crystal, space group, system, theory, remark, magnetization M [μ_B/atom], expt.
ferric chloride, -, ultrathin sheet, r2SCAN, -, 0.00, -
rock salt nickel oxide, -, -, SCAN, not the ground state; doubtful, 1.00, -
hexagonal TaReS4, "P-6m2, No. 187", -, r2SCAN, -, 0.00, -
rutile nickel fluoride, -, +1.6% (001) biaxial strain, rSCAN, -, 0.00, -
trigonal CuZn3O4, "P3m1, No. 156", lattice fixed to that of CdZn3O4, LDA, -, 0.00, -
hexagonal Li2MnCr3O8, "P63mc, No. 186", lattice fixed to that of Li2MnV3O8, r2SCAN, -, 0.79, -
L10 NiFe, -, "+1% (001) biaxial strain, out-of-plane dimension fixed", PBE, -, 1.65, "unstrained NiFe (alloy, Fm-3m): saturation moment per atom = 1.64 μB (magnetic induction)"
Co3Fe, P4/mmm, -, PBEsol, not the ground state, 0.99, -
cubic Ni7Pd, "Fm-3m, No. 225", -, revPBE, -, 0.60, -
Heusler MnNi2Ge, Fm-3m, +1.5% uniaxial strain along [001], optB88-vdW, -, 0.93, -
cubic PtFe, "Pm-3m, No. 221", -, RPBE+SOC, not the ground state, 1.70, PtFe (P4/mmm): saturation moment per atom = 1.7 μB (magnetization)
orthorhombic Na2CrO3, "Fddd, No. 70", -, PBE+U, -, 0.00, -
monoclinic hexavanadium tridecaoxide, "C2/m, No. 12", -, r2SCAN+rVV10, -, 0.21, -
trigonal CrTiNbN3, "P-3m1, No. 164", "P-3m1 ordering, 33% unlike pairs", MS2, -, 0.40, -
tetragonal CuVOTe, "P4/nmm, No. 129", -0.5% (001) biaxial strain, PBEsol, -, 0.52, -
BaMn2P2, P-3m1, -, LDA, -, 0.57, -